Simulation summary

| Compound | Space group | System | Method | E<sub>f</sub> [eV/atom] | experiment |
|---|---|---|---|---|---|
| SrMn<sub>4</sub>O<sub>5</sub> | P-1 | - | r2SCAN+U | -2.13 | - |
| WIrB | Pnma | - | DFT-PBE | -0.24 | - |
| CsLiSn<sub>2</sub>S<sub>5</sub> | P1 | - | DFT-r2SCAN | -0.86 | - |
| TiSiS | P4/nmm | - | DFT-r2SCAN | -1.07 | - |
| rhombohedral yttrium oxyfluoride | R-3m | - | DFT-r2SCAN | -4.21 | formation enthalpy -1235 kJ/mol (powder, 298 K, oxide melt drop solution calorimetry) |
| K<sub>2</sub>TcOF<sub>4</sub> | P4/mmm | - | DFT-r2SCAN | -2.66 | - |
| MnCrBr6 | Fdd2 | - | r2SCAN+U | -0.93 | - |
| Fe5O8 | R-3m | - | DFT-r2SCAN | -1.55 | - |
| calcium superoxide | I4/mcm | - | DFT-r2SCAN | -1.20 | - |
| NiOsCu<sub>2</sub>Al<sub>6</sub> | P3m1 | - | DFT-r2SCAN | -0.42 | - |
| CaCr<sub>3</sub>O<sub>4</sub> | Pm-3n | - | DFT-r2SCAN | -2.29 | - |
| CeTh | P4/nmm | - | DFT-r2SCAN | 0.03 | - |
| TlCo<sub>2</sub>SbO<sub>6</sub> | C2/m | - | r2SCAN+rVV10 | -1.35 | - |
| BBO | P2<sub>1</sub>2<sub>1</sub>2<sub>1</sub> | - | DFT-r2SCAN | -2.83 | - |
| orthorhombic calcium manganite | - | - | DFT (LDA) | -2.63 | formation enthalpy -1238 kJ/mol (powder) |
| YBiV<sub>2</sub>O<sub>8</sub> | I-4 | - | r2SCAN+rVV10 | -2.75 | - |
| Ru<sub>2</sub>ZrAl | Fm-3m | - | DFT-r2SCAN | -0.74 | - |
| ReOs<sub>3</sub> | P6<sub>3</sub>/mmc | - | DFT-PBE | -0.08 | - |
| BaSrScNbO<sub>6</sub> | R3 | - | DFT-HSE06 | -3.23 | - |
| CsLuO<sub>2</sub> | P4/nmm | - | r2SCAN+rVV10 | -2.90 | - |
| Ca<sub>2</sub>ZnN<sub>2</sub> | I4/mmm | - | DFT-r2SCAN | -0.87 | formation enthalpy -378.9 kJ/mol (powder, high-temperature oxide melt drop solution calorimetry) |
| Cs<sub>2</sub>Co<sub>2</sub>O<sub>5</sub> | R-3 | - | DFT-r2SCAN | -1.33 | - |
| Sr<sub>2</sub>SiS<sub>4</sub> | Pnma | - | r2SCANh | -1.82 | - |
| KCuO | Cmcm | - | DFT-PBE | -0.98 | - |
| Cd<sub>2</sub>TeSe | R3m | - | rev-vdW-DF2 | -0.46 | - |
| KLaF4 | P4/mmm | - | r2SCANh | -4.05 | - |
| CsKTl2S4 | I422 | - | DFT-r2SCAN | -0.77 | - |
| AcAuSn | F-43m | - | DFT-r2SCAN | -0.88 | - |
| IBrCl<sub>2</sub> | P-1 | - | rev-vdW-DF2 | -0.24 | - |
| Ca<sub>2</sub>Zn<sub>2</sub>SnN<sub>4</sub> | R-3m | - | DFT-r2SCAN | -0.56 | - |
| Cs4BaU3O12 | Im-3 | - | DFT-PBEsol | -2.79 | - |
| TaIr<sub>3</sub> | P6<sub>3</sub>/mmc | spin polarisation off | DFT-PBE | -0.68 | - |